rhombohedral Ge9Si5 [R3m]
functional: Tersoff (force field)
C44: 51.18 GPa
Hill-averaged Poisson ratio: 0.222
estimated Vickers hardness (empirical correlation): 8.584 GPa
polycrystalline P-wave velocity: 6.044 km s⁻¹
transverse elastic wave velocity in the polycrystal: 3.615 km s⁻¹
Debye temperature from elastic wave velocities: 427.3 K

Ti2V3MoN6 [P3m1]
functional: GFN1-xTB (tight binding)
remark: doubtful: it relaxed to a cell whose proportions differ from the given one's by over 8%
C44: 77.14 GPa

wurtzite GaSb
functional: RPBE
remark: doubtful
C44: 22.38 GPa
Hill-averaged Poisson ratio: 0.230
estimated Vickers hardness (empirical correlation): 3.991 GPa
polycrystalline P-wave velocity: 3.836 km s⁻¹
transverse elastic wave velocity in the polycrystal: 2.271 km s⁻¹
Debye temperature from elastic wave velocities: 238.3 K
observed: GaSb (F-43m): Poisson's ratio = 0.248 (isotropic average of measured elastic constants), Knoop hardness = 450 kgf/mm² (25 g load, orientation-dependent), longitudinal speed of sound = 4.3 km/s, transverse speed of sound = 2.52 km/s, Debye temperature = 266 K (referred to 0 K)

TaW5CN5 [P3m1]
functional: PET-OMAD-S (machine-learned potential)
C44: 39.23 GPa
Hill-averaged Poisson ratio: 0.448
polycrystalline P-wave velocity: 4.471 km s⁻¹
transverse elastic wave velocity in the polycrystal: 1.374 km s⁻¹
Debye temperature from elastic wave velocities: 213.4 K

MgSnN2 [P3m1], on the lattice of MgGeN2
functional: PET-OMat-S (machine-learned potential)
C44: 33.53 GPa
Hill-averaged Poisson ratio: 0.393
polycrystalline P-wave velocity: 7.032 km s⁻¹
transverse elastic wave velocity in the polycrystal: 2.959 km s⁻¹
Debye temperature from elastic wave velocities: 431.1 K

trigonal Hg6SSe5 [P3m1], fixed Cd6SSe5 cell
functional: PET-MAD-S 1.6 (machine-learned potential)
C44: 10.45 GPa
Hill-averaged Poisson ratio: 0.395
polycrystalline P-wave velocity: 3.016 km s⁻¹
transverse elastic wave velocity in the polycrystal: 1.256 km s⁻¹
Debye temperature from elastic wave velocities: 139.0 K

rhombohedral In2PSb [R3m]
functional: PET-MAD-S 1.6 (machine-learned potential)
C44: 21.17 GPa

hexagonal GaInSe2 [P-6m2]
functional: SevenNet-l3i5+D3(BJ) (machine-learned potential)
C44: 6.66 GPa
Hill-averaged Poisson ratio: 0.329

rhombohedral Al2N5Sc2Y [R3m]
functional: MACE-MPA-0+D3(BJ) (machine-learned potential)
C44: 135.8 GPa
Hill-averaged Poisson ratio: 0.238
polycrystalline P-wave velocity: 9.074 km s⁻¹
transverse elastic wave velocity in the polycrystal: 5.321 km s⁻¹
Debye temperature from elastic wave velocities: 798.5 K

tetragonal Al2NP [P-4m2]
functional: MACE-MPA-0 (machine-learned potential)
C44: 79.85 GPa

rhombohedral GaIn4P5 [R3m]
functional: MACE-MPA-0 (machine-learned potential)
C44: 26.32 GPa

cubic AgAlLi2 [F-43m], fixed Li2AgIn cell
functional: rev-vdW-DF2
C44: 34.35 GPa
Hill-averaged Poisson ratio: 0.204
polycrystalline P-wave velocity: 3.925 km s⁻¹
transverse elastic wave velocity in the polycrystal: 2.392 km s⁻¹
Debye temperature from elastic wave velocities: 301.0 K

tetragonal NbO6Pb2Ti [P4/mmm]
functional: PET-OMat-S (machine-learned potential)
C44: 64.26 GPa
Hill-averaged Poisson ratio: 0.311
polycrystalline P-wave velocity: 5.782 km s⁻¹
transverse elastic wave velocity in the polycrystal: 3.030 km s⁻¹
Debye temperature from elastic wave velocities: 426.2 K

Cd5Zn2SSe6 [R3m]
functional: MACE-MPA-0 (machine-learned potential)
C44: 12.91 GPa
Hill-averaged Poisson ratio: 0.347
polycrystalline P-wave velocity: 3.556 km s⁻¹
transverse elastic wave velocity in the polycrystal: 1.722 km s⁻¹
Debye temperature from elastic wave velocities: 190.4 K

Ti3Ta2Al11 [P4mm]
functional: PET-OMAD-S (machine-learned potential)
C44: 83.52 GPa
Hill-averaged Poisson ratio: 0.230
polycrystalline P-wave velocity: 6.297 km s⁻¹
transverse elastic wave velocity in the polycrystal: 3.728 km s⁻¹
Debye temperature from elastic wave velocities: 492.1 K

tetragonal Hg4SSeTe2 [P4/mmm]
functional: PET-OMat-S (machine-learned potential)
C44: 15.77 GPa
Hill-averaged Poisson ratio: 0.340
polycrystalline P-wave velocity: 2.849 km s⁻¹
transverse elastic wave velocity in the polycrystal: 1.403 km s⁻¹
Debye temperature from elastic wave velocities: 157.6 K

rhombohedral AlBSb2 [R3m]
functional: PET-OMat-S (machine-learned potential)
C44: 35.39 GPa
Hill-averaged Poisson ratio: 0.252
estimated Vickers hardness (empirical correlation): 5.539 GPa
polycrystalline P-wave velocity: 4.782 km s⁻¹
transverse elastic wave velocity in the polycrystal: 2.755 km s⁻¹
Debye temperature from elastic wave velocities: 315.0 K

trigonal Hg2SeTe [P3m1]
functional: DFT (LDA)
remark: doubtful
C44: 11.86 GPa
Hill-averaged Poisson ratio: 0.381
polycrystalline P-wave velocity: 2.888 km s⁻¹
transverse elastic wave velocity in the polycrystal: 1.266 km s⁻¹
Debye temperature from elastic wave velocities: 136.0 K

wurtzite InSb [P63mc]
functional: DFT-PBEsol
remark: doubtful
C44: 16.12 GPa
Hill-averaged Poisson ratio: 0.308
estimated Vickers hardness (empirical correlation): 2.839 GPa
polycrystalline P-wave velocity: 3.457 km s⁻¹
transverse elastic wave velocity in the polycrystal: 1.821 km s⁻¹
Debye temperature from elastic wave velocities: 185.9 K
observed: InSb (F-43m): Poisson's ratio = 0.298 (isotropic average of measured elastic constants), longitudinal speed of sound = 3.4 km/s, transverse speed of sound = 1.91 km/s (293 K), Debye temperature = 202 K; InSb (sphalerite, F-43m): Vickers hardness = 220 kgf/mm² (square pyramid, H50)

rhombohedral Ag3Zn [R-3m]
functional: PET-OMat-S (machine-learned potential)
C44: 19.49 GPa
Hill-averaged Poisson ratio: 0.385
polycrystalline P-wave velocity: 3.509 km s⁻¹
transverse elastic wave velocity in the polycrystal: 1.517 km s⁻¹
Debye temperature from elastic wave velocities: 197.9 K

tetragonal Hg2SSe [P-4m2]
functional: CHGNet 0.3.0 (machine-learned potential)
C44: 8.01 GPa
Hill-averaged Poisson ratio: 0.436
polycrystalline P-wave velocity: 2.657 km s⁻¹
transverse elastic wave velocity in the polycrystal: 0.892 km s⁻¹
Debye temperature from elastic wave velocities: 98.71 K

tetragonal AuCa2O4Sc [P4/mmm]
functional: MACE-MPA-0 (machine-learned potential)
C44: 6.28 GPa

hexagonal Au3C3Ga2In [P-62m]
functional: PET-MAD-S 1.6 (machine-learned potential)
C44: 24.81 GPa
Hill-averaged Poisson ratio: 0.372
polycrystalline P-wave velocity: 4.041 km s⁻¹
transverse elastic wave velocity in the polycrystal: 1.823 km s⁻¹
Debye temperature from elastic wave velocities: 242.6 K

tetragonal AgCl2Cu [P4/mmm]
functional: PET-MAD-S 1.6 (machine-learned potential)
C44: 3.56 GPa
Hill-averaged Poisson ratio: 0.451
polycrystalline P-wave velocity: 3.388 km s⁻¹
transverse elastic wave velocity in the polycrystal: 1.014 km s⁻¹
Debye temperature from elastic wave velocities: 128.7 K

trigonal Cd3S4Se2Zn3 [P3m1]
functional: PET-MAD-S 1.6 (machine-learned potential)
C44: 17.71 GPa

hexagonal ClH2Lu [P6/mmm]
functional: PET-OMAD-S (machine-learned potential)
C44: 3.41 GPa
Hill-averaged Poisson ratio: 0.329

rhombohedral Al2CuIrSc4 [R-3m]
functional: SevenNet-0 (machine-learned potential)
C44: 20.32 GPa

hexagonal Li3Sb
functional: PET-OMat-S (machine-learned potential)
C44: 16.04 GPa

IrAgCu [P3m1]
functional: PET-OMat-S (machine-learned potential)
C44: 41.20 GPa
Hill-averaged Poisson ratio: 0.334
polycrystalline P-wave velocity: 4.357 km s⁻¹
transverse elastic wave velocity in the polycrystal: 2.173 km s⁻¹
Debye temperature from elastic wave velocities: 296.8 K

O3-CoNaO2 [R-3m]
functional: MACE-MPA-0 (machine-learned potential)
C44: 50.35 GPa
Hill-averaged Poisson ratio: 0.237
polycrystalline P-wave velocity: 5.799 km s⁻¹
transverse elastic wave velocity in the polycrystal: 3.406 km s⁻¹
Debye temperature from elastic wave velocities: 521.6 K

YAlO3 [R3]
functional: SevenNet-l3i5 (machine-learned potential)
C44: 57.64 GPa
Hill-averaged Poisson ratio: 0.277
polycrystalline P-wave velocity: 7.117 km s⁻¹
transverse elastic wave velocity in the polycrystal: 3.952 km s⁻¹
Debye temperature from elastic wave velocities: 565.8 K
observed: YAlO3 (Pnma): longitudinal speed of sound = 8.127 km/s (isotropic value from measured K); YAlO3 (perovskite structure, Pnma): transverse speed of sound = 4.57 km/s (polycrystal)

tetragonal Co6PbSb [P4/mmm]
functional: MACE-MPA-0 (machine-learned potential)
C44: 79.46 GPa